* calcite-type GaBO3, +3% biaxial strain in the (10-10) plane, other dimensions held: HSE06@PBE calculated electronic band gap 5.31 eV
* CrCl3 (R-3), on the lattice of CrBr3: HSE calculated electronic band gap 3.61 eV [experiment: unstrained CrCl3 (monoclinic layered, C2/m): optical gap = 3.1 eV (optical transmission)]
* SnSi5 (P3m1): GW (G0W0@PBE) calculated electronic band gap 0.53 eV
* Zn4SeS3 (P-43m), at 5 GPa: WC calculated electronic band gap 1.98 eV